[DFT-LDA] HgFeAl₄Se₈ (F4̄3m, cubic): largest spin moment on one atom = 3.138 μB
[DFT (PBEsol)] rhodochrosite (manganese carbonate), -0.5% uniaxial strain parallel to [112̄0]: largest spin moment on one atom = 4.117 μB, energy relative to the unstrained cell = 0.125 meV/atom, uniaxial stress, positive in tension = -0.756 GPa; vs measured: unstrained MnCO3 (calcite, R-3c): ordered moment = 5 μB (for Mn)
[DFT (r2SCAN)] Cs2MnO3 (Cmce): largest spin moment on one atom = 2.840 μB
[DFT (PBE)] titanium disilicide (TiSi₂) (Fm3̄m, cubic) (remark: doubtful): largest spin moment on one atom = 0.025 μB
[HSE03] CoF2 (P42/mnm): largest spin moment on one atom = 2.787 μB; vs measured: ordered moment = 2.57 μB (for Co, at a low temperature)
[PBE+U] MgMn₃Zn₄O₈ (Cm, monoclinic): largest spin moment on one atom = 4.550 μB
[PBE+U] RbNiV₂O₇ (P2/c, monoclinic): largest spin moment on one atom = 1.330 μB
[PBE+U] Li₃Cr₃CoO₈ (C2/m, monoclinic): largest spin moment on one atom = 2.910 μB
[hybrid DFT (HSE06)] Mn3Fe3O8 (R-3m) (remark: not the ground state): largest spin moment on one atom = 4.006 μB
[hybrid DFT (HSE06)] CuNiO₄, nanosheet, in-plane strain: +3%, biaxial: largest spin moment on one atom = 0.329 μB
[DFT-LDA] CoCl2 (P-3m1): largest spin moment on one atom = 2.392 μB; vs measured: CoCl2 (rhombohedral, R-3m): ordered moment = 3.1 μB (for Co, neutron diffraction)
[PBE+U] Na₃CrO₃ (P2₁3, cubic): largest spin moment on one atom = 2.870 μB
[hybrid DFT (HSE06)] PrBiS2Cl2 (P4mm): largest spin moment on one atom = 1.905 μB
[DFT (r2SCAN)] FeNi₂As₂O₉ (P1, triclinic): largest spin moment on one atom = 4.040 μB
[DFT-LDA] Cs₃CoBr₅ (I4/mcm, tetragonal), +1% biaxial strain parallel to (001): largest spin moment on one atom = 2.393 μB, energy relative to the unstrained cell = 0.446 meV/atom, mean in-plane stress, positive in tension = 0.203 GPa
[DFT (r2SCAN)] Cr2SeO5 (C2/m): largest spin moment on one atom = 3.660 μB
[HSEsol] VO2(B) (C2/m), +1.6% biaxial strain in the (001) plane: largest spin moment on one atom = 0.802 μB
[DFT (PBE)] SrTi₂B₂O₇ (R32, rhombohedral): largest spin moment on one atom = 0.789 μB
[PBE+U] Pt₃NiO₄ (R3̄, rhombohedral): largest spin moment on one atom = 1.760 μB
[DFT (PBE)] Sr₃CoC₇ (Cmcm, orthorhombic): largest spin moment on one atom = 1.190 μB
[DFT (PBE)] Ba₃Fe₃Al₂ (P6₃/mmc, hexagonal): largest spin moment on one atom = 2.270 μB
[DFT (PBE)] Ba₂MnSnO₆ (P3̄m1, trigonal), +1% uniaxial strain parallel to [0001]: largest spin moment on one atom = 2.768 μB, energy relative to the unstrained cell = 0.879 meV/atom, uniaxial stress, positive in tension = 2.017 GPa
[DFT (r2SCAN)] KCrSn₃O₈ (Cm, monoclinic): largest spin moment on one atom = 2.900 μB
[PBE+U] Ba3CaCr4O12 (P1): largest spin moment on one atom = 2.140 μB